Q: What does DFT-r2SCAN give for Cu₂Pt₃Ti (Cmmm)?
A: The volume per atom is 14 Å³/atom.

Task: estimate the DFT-PBEsol result for WZrSrO₆ (P312) (remark: doubtful).
Answer: hole conductivity effective mass (directional harmonic mean) 3.057 mₑ

Task: estimate the DFT-HSE06 result for CdSn₂Pb₃Te₆ (C2/m) (at 1 GPa).
Answer: calculated minimum direct energy gap 0.873 eV

When unstrained MoP (P-6m2) is measured, the band gap is 0 eV (a metal, no gap).
Q: What does PBEsol+DMFT give for hexagonal molybdenum monophosphide (applied [11-20]–[0001] shear of +3.6%)?
A: The calculated E_gap is 0.0 eV.